DFT results

* Ba2HgAsSb [P21/m]: DFT-HSE06 volume 37.2 Å³ per atom
* Au3Cu5 [Cmmm]: PET-MAD-S 1.6 (machine-learned potential) volume 13.9 Å³ per atom
* Hf6ZrTi2 [P6/mmm]: DFT-PBEsol volume 20.5 Å³ per atom
* BaMgO2 [P3_121]: DFT-HSE06 volume 16.9 Å³ per atom
* RhPt2CuNi4 [I4/mmm]: DFT-r2SCAN volume 12.5 Å³ per atom
* BaAgPdZn2 [F222]: HISS volume 22.8 Å³ per atom
* C3NH5Br [P-1]: rVV10 volume 10.7 Å³ per atom [experiment: volume = 10.66 Å³/atom (100 K, diffraction)]
* La2SeS3 [Pc]: DFT-PBEsol volume 22.8 Å³ per atom
* Sc4SbTeSeS [P2/m]: DFT-PBEsol volume 21.2 Å³ per atom
* CdIn2SnP4 [I-42m]: DFT-r2SCAN volume 25.6 Å³ per atom
* ilmenite-type CuVO3 [R-3]: DFT-HSE06 volume 10.2 Å³ per atom
* CsY2Br7 [Cmmm]: AM05 volume 36.0 Å³ per atom